Simulation summary

We ran LDA on CoPtPd2Si4 in Pm and found that its volume per atom is 13.5 Å3/atom. We ran PET-OMat-S (machine-learned potential) on Al5Mn2Zr in I4/mmm and found that its volume per atom is 15.3 Å3/atom. When Fe3RhTa4 in P4/mmm is calculated with r²SCAN, the volume per atom is 14.9 Å3/atom. We ran rVV10 on C6H8N2O3 in C2/c (at p = 6 GPa) and found that its volume per atom is 7.3 Å3/atom. When C6H8N2O3 (C2/c) at ambient pressure is measured, the volume is 9.15 Å³/atom (120 K, diffraction). We ran LDA on CsBaP in F-43m and found that its volume per atom is 37.9 Å3/atom. When CuYO3 in Pbcm is calculated with r²SCAN, the volume per atom is 12.1 Å3/atom. When Al2LaSi2 in P-3m1 is calculated with PBEsol, the volume per atom is 21.3 Å3/atom. When Cd5ZnBa5 in Amm2 is calculated with PBEsol, the volume per atom is 33.4 Å3/atom. We ran LDA on Ni7V in P-6m2 and found that its volume per atom is 10.2 Å3/atom. We ran HSE06+D3 on Xe (xenon) in P63/mmc ((0001) in-plane biaxial strain of -2.4%) and found that its volume per atom is 69.6 Å3/atom. When Pb3Mg2S3Se2 in Imm2 is calculated with r²SCAN, the volume per atom is 24.4 Å3/atom. We ran r²SCAN on AlLaSi2 in P-3m1 and found that its volume per atom is 21.7 Å3/atom. Experimentally, AlLaSi2 (P-3m1) has a volume of 21.80 Å³/atom (diffraction). We ran PET-OMat-S (machine-learned potential) on ordered In0.625Ga0.375N in C222 and found that its volume per atom is 11.9 Å3/atom. We ran PBEsol on PdZr2Si2 in Immm (at p = 6 GPa) and found that its volume per atom is 16.1 Å3/atom. We ran N12 on FeRb3H6 in Fm-3m and found that its volume per atom is 15.7 Å3/atom. We ran r²SCAN on AuScCa2S6 in Fm-3m and found that its volume per atom is 22.7 Å3/atom. We ran HSE06 on Mg2TiSiN4 in Pmc21 and found that its volume per atom is 11.3 Å3/atom. When Sn6Ge7Pb3 in Pm (at p = 2 GPa) is calculated with r²SCAN, the volume per atom is 29.6 Å3/atom. When chalcopyrite copper gallium disulfide is calculated with r²SCAN, the volume per atom is 18.6 Å3/atom. As measured, it has a volume of 18.75 Å³/atom (diffraction). We ran PBEsol on ScSmSi in I4/mmm and found that its volume per atom is 23.5 Å3/atom. In experiments on ScSmSi (I4/mmm), the volume is 23.48 Å³/atom (diffraction). We ran PBEsol on Ga4HgAs4S in R3m ((10-10) in-plane biaxial strain of +2.4%) and found that its volume per atom is 23.9 Å3/atom. We ran SG4 on AlCu3Nb in Cmcm and found that its volume per atom is 13.3 Å3/atom. When Al2Ca2Te5 in P-3m1 ((0001) in-plane biaxial strain of +1.6%) is calculated with rev-vdW-DF2, the volume per atom is 33.5 Å3/atom. We ran PET-MAD-S 1.6 (machine-learned potential) on Be2BaNa2F8 in R-3m and found that its volume per atom is 12.2 Å3/atom.